{"compound": "TiTaC2", "space_group": "P4/mmm, #123", "system": "lattice fixed to that of VTaC2", "method": "PBEsol", "calculated band gap [eV]": 0.0}
{"compound": "Na2PdAgF6", "space_group": "Fm-3m, #225", "method": "r²SCAN+SOC", "calculated band gap [eV]": 0.0}
{"compound": "ordered Ti0.5Zr0.5O2", "space_group": "Cmmm, #65", "method": "GW (G0W0@LDA)", "calculated band gap [eV]": 3.6, "observed": "Ti0.5Zr0.5O2 (alloy, Pbcn): band gap 3.65 eV (diffuse reflectance at room temperature)"}
{"compound": "rocksalt magnesium oxide", "method": "GW (G0W0@PBE)", "calculated band gap [eV]": 6.9, "observed": "band gap 7.8 eV (direct)"}
{"compound": "Ga8Se7S", "space_group": "P3m1", "system": "at 1.5 GPa", "method": "r²SCAN+D3(BJ)", "calculated band gap [eV]": 1.2}
{"compound": "β-palladium hydride", "system": "-0.8% equibiaxial strain in (001)", "method": "AM05", "calculated band gap [eV]": 0.0, "observed": "unstrained PdH (Fm-3m): band gap 0 eV (a metal, no gap)"}
{"compound": "Cr4N", "space_group": "P-43m, #215", "method": "PBEsol", "calculated band gap [eV]": 0.0}
{"compound": "tin monoxide", "space_group": "Fm-3m, #225", "method": "rev-vdW-DF2", "calculated band gap [eV]": 0.0, "observed": "SnO (P4/nmm): band gap 0.7 eV"}
{"compound": "Cs4PtPd", "space_group": "R-3m", "method": "PBEsol0", "calculated band gap [eV]": 1.6}
{"compound": "ordered PbHf0.5Ti0.5O3", "space_group": "P4mm, #99", "method": "PBE0", "calculated band gap [eV]": 4.2}
{"compound": "CsCl-type DyZn", "method": "WC", "calculated band gap [eV]": 0.0}
{"compound": "InGa2PAs2", "space_group": "P3m1, #156", "system": "uniaxially strained by +2% along [11-20]", "method": "HSE06", "remark": "doubtful: the step to a band edge, which was taken from another method's bands, may not hold here", "calculated band gap [eV]": 0.3}
{"compound": "K5RbS6", "space_group": "Amm2, #38", "method": "r²SCAN+D4", "calculated band gap [eV]": 1.8}
{"compound": "cubic perovskite lead metastannate", "system": "uniaxially strained by +2% along [001]", "method": "PBEsol", "remark": "doubtful", "calculated band gap [eV]": 1.2, "observed": "unstrained PbSnO3 (Fd-3m): band gap 2.8 eV (powder, UV-vis diffuse reflectance)"}
{"compound": "Al3B4N7", "space_group": "Cm, #8", "system": "pressurized to 4 GPa", "method": "HSE06@PBE", "calculated band gap [eV]": 3.8}
{"compound": "ordered Sc0.75Al0.25N", "space_group": "I4/mmm, #139", "system": "-0.5% equibiaxial strain in (001)", "method": "PBEsol", "calculated band gap [eV]": 0.2}
{"compound": "ordered Ta3Sn0.5Ge0.5", "space_group": "Pm-3, #200", "system": "under biaxial strain of +1.5% in the (001) plane, other dimensions fixed", "method": "PBEsol", "calculated band gap [eV]": 0.0}
{"compound": "WHfS4", "space_group": "P-6m2, #187", "method": "HSE06", "calculated band gap [eV]": 0.0}
{"compound": "YLuIn2O6", "space_group": "I-42m", "method": "mBJ", "calculated band gap [eV]": 3.7}
{"compound": "zincblende cadmium sulphide", "method": "HSE06+D3(BJ)", "calculated band gap [eV]": 2.2, "observed": "band gap 2.42 eV (sphalerite, 298 K)"}
{"compound": "BaPbSn2O6", "space_group": "P4/mmm, #123", "system": "uniaxially strained by -1.6% along [110]", "method": "PBEsol", "calculated band gap [eV]": 1.2}
{"compound": "Sc2Ge2Te5", "space_group": "P-3m1, #164", "method": "GW (G0W0@PBEsol)", "calculated band gap [eV]": 1.0}
{"compound": "AlGa3O6", "space_group": "R3", "system": "+2% biaxial strain in the (0001) plane", "method": "HSE06@PBE", "calculated band gap [eV]": 4.3, "observed": "Al0.5Ga1.5O3 (alloy, monoclinic beta, C2/m): band gap 5.15 eV (film, XPS energy loss onset)"}
{"compound": "Rb3MoI6", "space_group": "Fm-3m, #225", "system": "pressurized to 15 GPa", "method": "LDA", "remark": "doubtful: the run may have ended in a false, metastable or unconverged electronic or spin state", "calculated band gap [eV]": 0.0}